ordered Ga0.5Al0.5P (space group P3m1), biaxially strained by -1.2% in the (11-20) plane by GGA-PBE -> volume 20.5 Å³ per atom
TiNbCo4Al2 (space group R-3m) by PET-OMat-S (machine-learned potential) -> volume 12.8 Å³ per atom
BaFe2S4 (space group P6322), -2% uniaxial strain along [11-20] by PET-OMat-S (machine-learned potential) -> volume 24.3 Å³ per atom
Hf2Ti3CN4 (space group R3m) by GGA-PBE -> volume 10.6 Å³ per atom
KInSe2 (space group P-4m2) by GGA-PBEsol -> volume 34.3 Å³ per atom; vs experiment: KInSe2 (C2/c): volume 31.17 Å³/atom (diffraction)
GeZr2O6 (space group C222) by GGA-PBE -> volume 22.7 Å³ per atom
ordered Cd0.4Zn0.6Se0.4Te0.6 (space group R3m) by GGA-PBE -> volume 29.6 Å³ per atom
L10 FePt by MACE-MPA-0 (machine-learned potential) -> volume 14.1 Å³ per atom; vs experiment: volume 13.70 Å³/atom (diffraction)
A15 Mo3Ge (space group Pm-3n) by SCAN -> volume 14.9 Å³ per atom
Pt5InSi (space group P4/mmm) by GGA-PBE -> volume 16.3 Å³ per atom
Ni4Bi3Sb (space group P-6m2) by MACE-MPA-0 (machine-learned potential) -> volume 19.4 Å³ per atom
BiRuO3 (space group R3c), biaxially strained by -0.8% in the (0001) plane by MACE-MPA-0 (machine-learned potential) -> volume 12.7 Å³ per atom
ordered Hf0.5Ti0.5Se2 (space group P-4m2) by PET-OMat-S (machine-learned potential) -> volume 23.0 Å³ per atom
Hg2TeO3 (space group Pma2), 0.5 GPa by MACE-MPA-0+D3(BJ) (machine-learned potential) (remark: doubtful: it relaxed to a cell whose proportions differ from the given one's by over 8%) -> volume 18.4 Å³ per atom; vs experiment: Hg2TeO3 (Pma2) at ambient pressure: volume 19.69 Å³/atom (diffraction)
Hf4Zr3N7 (space group R-3m), uniaxially strained by +1% along [0001] by GGA-PBEsol -> volume 11.6 Å³ per atom
HfZr2MoN4 (space group Pmm2) by SevenNet-l3i5 (machine-learned potential) -> volume 11.7 Å³ per atom
RuSn2 (space group I4/mcm) by GGA-PBEsol -> volume 19.2 Å³ per atom; vs experiment: volume 19.37 Å³/atom (diffraction)
TiNiCu (space group I4mm), -1% uniaxial strain along [110] by PET-OMat-S (machine-learned potential) -> volume 12.8 Å³ per atom
ordered Ge0.75Si0.25 (space group P-3m1), biaxially strained by +1% in the (11-20) plane by Tersoff (force field) -> volume 22.3 Å³ per atom
NbSiC2 (space group P63mc) by GGA-PBEsol -> volume 12.1 Å³ per atom
TaWS2Se2 (space group P-6m2) by PBE+D3(BJ) -> volume 19.3 Å³ per atom
ScTiN2 (space group P3m1) by GGA-PBEsol -> volume 10.1 Å³ per atom
10H-ZnS (space group P63mc), +1.5% biaxial strain in the (10-10) plane by Stillinger-Weber (force field) -> volume 20.0 Å³ per atom; vs experiment: unstrained ZnS (10-layer polytype, P63mc): volume 19.76 Å³/atom (diffraction)
PbCdSSe (space group P3m1) by PET-MAD-S 1.6 (machine-learned potential) -> volume 24.9 Å³ per atom
3C-SiC, biaxially strained by -2% in the (001) plane by SCAN -> volume 10.0 Å³ per atom; vs experiment: unstrained SiC (F-43m): volume 10.35 Å³/atom (diffraction)
V2HfCN2 (space group P3m1) by MACE-MPA-0 (machine-learned potential) -> volume 9.8 Å³ per atom
ordered Ge0.25Si0.75O2 (space group P-4), uniaxially strained by +1% along [100] by PET-OMAD-S (machine-learned potential) -> volume 15.4 Å³ per atom
TiFePt3Ni3 (space group P-4m2) by GGA-PBE -> volume 13.4 Å³ per atom
KCuTiN2 (space group P-4m2), biaxially strained by -0.5% in the (001) plane by PET-OMAD-S (machine-learned potential) -> volume 15.3 Å³ per atom
CdSnZnO3 (space group P4mm) by DFT-LDA -> volume 14.6 Å³ per atom
LiBSe2 (space group R3m) by PBE+D3(BJ) -> volume 17.6 Å³ per atom
Sn2Zn3SSe4 (space group Cm) by r²SCAN -> volume 22.4 Å³ per atom